Computed values

MACE-MPA-0 (machine-learned potential) predicts that kesterite copper magnesium tin sulfide has an atomic volume of 21.1 A^3/atom.
OFR2 gives ordered Hf0.5Ti0.5Zn [P4mm] an atomic volume of 16.4 A^3/atom.
vdW-DF2 predicts that GaBa2Si [Amm2] has an atomic volume of 36.4 A^3/atom.
PBEsol predicts that W2Nb2C3 [Imm2] has an atomic volume of 11.7 A^3/atom.
HSE06 predicts that AgLiAu6 [Cmmm] (-0.75% axial strain in the [010] direction) has an atomic volume of 17.1 A^3/atom.
HSE06 gives Cu2AgAsTe4 [I-42m] an atomic volume of 28.2 A^3/atom.
PBEsol predicts that SnMnF6 [P-1] has an atomic volume of 15.4 A^3/atom. Experimentally, SnMnF6 (R-3) has a volume of 14.93 Å³/atom (diffraction).
PBEsol predicts that AlSc2F9 [P-3m1] has an atomic volume of 14.6 A^3/atom.